Al2ZnS4 (I-4, tetragonal); r2SCAN; compression modulus: 52 GPa
rock-salt HfN; r2SCAN+rVV10; compression modulus: 289 GPa; vs experiment: bulk modulus = 260 GPa
rock-salt YBi (Fm-3m); r2SCAN; compression modulus: 58 GPa
PbLa3O (Pm-3m, cubic); r2SCAN+rVV10; compression modulus: 75 GPa
tetragonal TiMg2O4; r2SCAN; compression modulus: 160 GPa; vs experiment: TiMg2O4 (cubic inverse spinel, Fd-3m): bulk modulus = 152 GPa (ultrasonic measurements)
Hf6CN5 (C2/m, monoclinic); r2SCAN; compression modulus: 273 GPa
CrAu8Cs8I15Br8 (P1, triclinic); r2SCAN+rVV10; compression modulus: 16 GPa
SnCd2Gd (P4/mmm, tetragonal); r2SCAN; compression modulus: 63 GPa
AlIr2Mg (Fm-3m, cubic); r2SCAN; compression modulus: 209 GPa
MgSi (Cmcm, orthorhombic); r2SCAN; compression modulus: 68 GPa
Ta2Cu (I4/mcm); PBEsol; compression modulus: 217 GPa
Mo3ZrB2C2 (Amm2, orthorhombic); r2SCAN; compression modulus: 290 GPa